compound, symmetry, system, measured, functional, remark, result
CuLaS2, "P21/c, #14", "ε_[010] = +1%, uniaxial", unstrained CuLaS2 (P21/c): volume = 20.70 Å³/atom (diffraction), SevenNet-0 (machine-learned potential), -, V/N 20.9 Å^3/atom
mercury telluride, "Fm-3m, #225", same cell size and shape as PbTe, "unstrained HgTe (F-43m): band gap = 0 eV (a semimetal, at an unstated temperature)", PBEsol, -, calculated bandgap 0.00 eV
lutetium niobate, "P-4m2, #115", -, -, MACE-MPA-0+D3(BJ) (machine-learned potential), -, wavenumber of the lowest-lying optical phonon at the Brillouin zone centre (negative if imaginary) -137.6 cm^-1
wurtzite-derived zinc silicon nitride, -, (010)-plane biaxial strain: +0.8%, -, r²SCAN, -, V/N 10.4 Å^3/atom
O6Pb2SnTi, "P4mm, #99", -, -, MACE-MPA-0 (machine-learned potential), -, wavenumber of the lowest-lying optical phonon at the Brillouin zone centre (negative if imaginary) 26.07 cm^-1
wurtzite indium phosphide, "P63mc, #186", "ε_[0001] = +1%, uniaxial", unstrained InP (F-43m): static permittivity = 12.56 (300 K), r²SCAN, doubtful, low-frequency dielectric constant 12.3
Al4AsP2Sb, "P-42m, #111", -, -, r²SCAN, -, G_Hill 44.14 GPa; isotropic Young's modulus in the Voigt–Reuss–Hill (VRH) scheme 111.0 GPa; elastic modulus C11 117.0 GPa; elastic modulus C12 56.05 GPa; elastic modulus C13 55.62 GPa
Al2B3InN6, "Cm, #8", -, -, PET-MAD-S 1.6 (machine-learned potential), -, "G_Hill 111.7 GPa; isotropic Young's modulus in the Voigt–Reuss–Hill (VRH) scheme 283.4 GPa; polycrystalline Poisson's ratio ν (Hill average) 0.268; speed of sound (longitudinal, polycrystalline) 8.991 km s⁻¹; S-wave velocity of the polycrystalline material 5.059 km s⁻¹; θD from the mean sound velocity 804.4 K"
BiTe, R-3m, -0.5% biaxial strain in the (0001) plane, unstrained BiTe (P-3m1): volume = 33.94 Å³/atom (diffraction), vdW-DF-cx, -, V/N 33.0 Å^3/atom
Al2NiTi, "I4/mmm, #139", "ε_[001] = +1.5%, uniaxial", -, PBEsol, -, density of states N(E) averaged over approximately EF ± 0.2 eV 1.047 states/eV per atom; mean Fermi velocity ⟨vF⟩ 2.061 10⁵ m/s; largest local spin magnetic moment μ_spin 0.064 μB
Co2AgPd, P2/m, -, -, PBEsol, -, calculated bandgap 0.00 eV
Ge2SSb2Te4, "R3m, #160", -, -, r2SCAN+rVV10, -, effective mass of electrons 0.23 m_0
ZrTi3O8, P2/m, -1.5% biaxial strain in the (100) plane, -, PBE, -, directionally averaged hole effective mass (harmonic mean) 3.129 m_0; elastic strain energy 4.968 meV atom⁻¹; average in-plane stress (tensile positive) -4.495 GPa
B2 AlRu, "Pm-3m, #221", -, -, PBE, without LO-TO splitting, highest optical phonon frequency at Γ 311 cm^-1
LaO6Sc2Y, "P4/mmm, #123", -, -, TPSS, -, calculated direct band gap 2.656 eV
CuMnPt, "P3m1, #156", -, -, PBE, not the ground state, V/N 14.2 Å^3/atom
GeO6SiW, "P2, #3", "+2% (001) biaxial strain, out-of-plane dimension fixed", -, PBE, -, average nearest-neighbour interatomic distance 1.715 Å; shortest Si–neighbor distance in the first coordination shell 1.646 Å; d_max from Si to its first coordination shell 1.649 Å
Ga2GeO7Si, "Cm, #8", -, -, revPBE, -, effective mass of electrons 0.33 m_0
MoTi, "Pm-3m, #221", -, -, PBEsol, -, V/N 15.3 Å^3/atom
aluminum antimonide, "I-4m2, #119", -, -, PET-OMAD-S (machine-learned potential), -, relative energy vs. the sphalerite-type polymorph 163.1 meV atom⁻¹
Fe2MnNi2, "I4mm, #107", "uniaxially strained by +2% along [001], zero transverse strain", -, PBE, doubtful, magnetization M 0.69 μB per atom
CrGe2MoTe6, -, "atomically thin sheet, uniaxial strain of +2% in the sheet plane, transverse to the shortest primitive vector, no Poisson relaxation", -, PW91, -, "largest local spin magnetic moment μ_spin 3.354 μB; elastic strain energy 2.848 meV atom⁻¹; σ2D (uniaxial, tensile positive) 1.052 N/m"
Cr3N8Nb2Zr3, "Pm, #6", -, -, PBEsol, -, density of states N(E) averaged over approximately EF ± 0.4 eV 0.343 states/eV per atom; spin polarization around the Fermi energy -6.42 %; largest local spin magnetic moment μ_spin 1.981 μB
lithium metaborate, "P21/c, #14", -, optical gap = 7.56 eV (vacuum-UV transmission cutoff), HSE06, -, calculated direct band gap 7.454 eV